Computed values

Task: estimate the hybrid DFT (HSE06) result for monoclinic KHTe (P2₁/m, #11).
Answer: volume 31.8 Å³/atom

Q: What does DFT (r2SCAN) give for monoclinic ordered Hf₀.₅Zr₀.₅O₂ (Pc, #7) (+1% isotropic strain within the (001) plane)?
A: The cell length a is 5.130 angstrom, the cell parameter along the b axis is 5.102 angstrom, the length of lattice vector c is 5.231 angstrom, the crystal density is 8.095 g/cc, the average nearest-neighbor distance ⟨dNN⟩ is 2.074 angstrom and the shortest Zr–neighbor distance in the first coordination shell is 2.044 angstrom.

Q: What does DFT (r2SCAN) give for orthorhombic ordered Cs₀.₅Rb₀.₅S (Pmc2₁, #26)?
A: The crystal density is 3.553 g/cc, the average nearest-neighbor distance ⟨dNN⟩ is 2.745 angstrom, the cell length a is 4.435 angstrom, the length of lattice vector c is 10.30 angstrom and the average distance from the S site to its first coordination shell is 2.136 angstrom.

Q: What does hybrid DFT (HSE06) give for trigonal ordered Rb₀.₅Na₂.₅P (P3m1, #156)?
A: The theoretical Eg is 0.61 eV.

Q: What does PET-OMat-S (machine-learned potential) give for hexagonal Nb₂ZnC (P6₃/mmc, #194) (+2% isotropic strain within the (10-10) plane)?
A: The softest optical mode frequency at q = 0 (negative if unstable) is 52.63 cm-1.

Task: estimate the PBEsol+DMFT result for IrNi (P4/mmm).
Answer: largest paramagnetic-state d-shell local moment at long times 0.095 μB, largest instantaneous d-electron local moment 1.070 μB and effective mass enhancement 1.189

Q: What does r2SCAN+D4 give for Cu2MgO4 (I41/amd)?
A: The volume is 11.1 Å³/atom.

Task: estimate the MACE-MPA-0 (machine-learned potential) result for HfNbCr4 (F-43m) (+3% biaxial strain in the (110) plane).
Answer: ΔE vs. the undeformed cell 24.10 meV/atom and direction-averaged in-plane stress σip (positive for tension) 8.629 GPa

Task: estimate the hybrid DFT (HSE06) result for monoclinic InTaSe₄ (P2/c, #13) (remark: doubtful).
Answer: theoretical minimum direct band gap 0.543 eV

Q: What does HSE12s give for MgMnNi4Au2N2 (I4/mmm) (remark: not the ground state; doubtful)?
A: The Voigt–Reuss–Hill shear modulus is 61.78 GPa, the Hill-averaged Young's modulus is 160.6 GPa, the largest normal-mode wavenumber at the simulation cell's Brillouin-zone center is 665.3 cm-1, the Voigt-Reuss-Hill Poisson ratio ν_VRH is 0.299, the speed of sound (longitudinal, polycrystalline) is 4.670 km s⁻¹ and the S-wave velocity of the polycrystalline material is 2.499 km s⁻¹.

Q: What does DFT (PBEsol) give for RuZn6 (Fm-3m)?
A: The softest optical mode frequency at q = 0 (negative if unstable) is 69.49 cm-1, the electron-phonon coupling parameter is 0.382 and the electron mean free path λ (300 K) is 5.391 nm.

Q: What does r2SCAN+SOC give for hexagonal Ti₄C₂PS (P-6m2, #187)?
A: The density of states N(E) averaged over approximately EF ± 0.2 eV is 0.416 states/eV per atom.

Q: What does DFT (LDA) give for Ca3PN3 (P4/mmm)?
A: The density of states N(E) averaged over approximately EF ± 0.2 eV is 0.385 states/eV per atom.

Q: What does PET-OMAD-S+D3(BJ) (machine-learned potential) give for SnGeSSe3 (Pm)?
A: The compression modulus is 47 GPa.

Task: estimate the MACE-MPA-0 (machine-learned potential) result for monoclinic K₃Na₃O₂S (Cm, #8).
Answer: S-wave velocity of the polycrystalline material 2.227 km s⁻¹ and elastic-constant Debye temperature TD 253.0 K

Q: What does hybrid DFT (HSE06) give for W5MoSi2 (P-4m2) (on the lattice of V5MoSi2)?
A: The density of states N(E) averaged over approximately EF ± 0.2 eV is 0.271 states/eV per atom.

Q: What does PET-MAD-S 1.6 (machine-learned potential) give for rhombohedral Ga₅N₄P (R3m, #160)?
A: The compression modulus is 153 GPa.

Task: estimate the optB88-vdW result for trigonal Sn₄TiS₄Se₆ (P3m1, #156).
Answer: volume 25.1 Å³/atom

Q: What does DFT (r2SCAN) give for tetragonal ordered Cd₀.₄Zn₀.₆Te (I-4m2, #119)?
A: The cell length a is 4.437 angstrom, the length of lattice vector c is 31.63 angstrom, the crystal density is 5.647 g/cc and the average nearest-neighbor distance ⟨dNN⟩ is 2.695 angstrom.

Task: estimate the DFT (PBEsol) result for tetragonal ordered Zr₂Si₀.₅Sn₀.₅ (I422, #97).
Answer: softest optical mode frequency at q = 0 (negative if unstable) 107.6 cm-1, e-ph resistivity at room temperature (I ∥ ab) 36.31 uOhm cm, c-axis resistivity due to electron-phonon scattering at room temperature 17.17 uOhm cm, electron-phonon coupling parameter 0.226 and electron mean free path λ (300 K) 8.185 nm

Task: estimate the r2SCAN+D3(BJ) result for monoclinic LaY₃TeSe₃At₄ (Cm, #8).
Answer: crystal density 5.961 g/cc, average nearest-neighbor distance ⟨dNN⟩ 3.005 angstrom, avg. distance from La to its 4 NNs 2.972 angstrom and avg. distance from Y to its 4 NNs 2.909 angstrom

Task: estimate the hybrid DFT (HSE06) result for rhombohedral CsYIn₂Br₆ (R3, #146).
Answer: crystal density 3.622 g/cc, average nearest-neighbor distance ⟨dNN⟩ 2.975 angstrom, cell length a 8.277 angstrom, length of lattice vector c 21.58 angstrom and ⟨d⟩ from the Y site to its 6 NNs 2.813 angstrom

Task: estimate the DFT (r2SCAN) result for trigonal CsRbTeF₆ (P3, #143) (-1% isotropic strain within the (0001) plane).
Answer: theoretical Eg 5.19 eV

Task: estimate the PET-MAD-S 1.6 (machine-learned potential) result for cubic Rb₃TeH (Pm-3m, #221).
Answer: volume 34.4 Å³/atom

Q: What does PET-OMAD-S (machine-learned potential) give for Mo6SnPt (Pm-3)?
A: The volume is 15.7 Å³/atom.

Task: estimate the HSEsol result for omega-phase titanium (uniaxial [0001] strain of +1.5%, laterally clamped).
Answer: softest optical mode frequency at q = 0 (negative if unstable) 139.5 cm-1

Task: estimate the HSE12s result for tetragonal MgZnSi₂As₄ (I-4, #82).
Answer: theoretical Eg 1.78 eV

Task: estimate the hybrid DFT (HSE06) result for orthorhombic Al₅BiAs₂Se₃ (Pmm2, #25).
Answer: formation energy per atom -0.64 eV atom⁻¹

Q: What does HISS give for hexagonal Ag₂Al (P-62m, #189)?
A: The volume is 16.7 Å³/atom.

Task: estimate the optB86b-vdW result for tetragonal Ba₂VO₄ (I4/mmm, #139).
Answer: formation energy per atom -2.96 eV atom⁻¹

Task: estimate the hybrid DFT (HSE06) result for α-cadmium diphosphide.
Answer: theoretical minimum direct band gap 2.441 eV
When CdP2 (P43212) is measured, the band gap is 2.02 eV (single crystal, 293 K).

Task: estimate the MACE-MPA-0 (machine-learned potential) result for triclinic Sc₄GaB₃O₁₂ (P-1, #2).
Answer: softest optical mode frequency at q = 0 (negative if unstable) -70.18 cm-1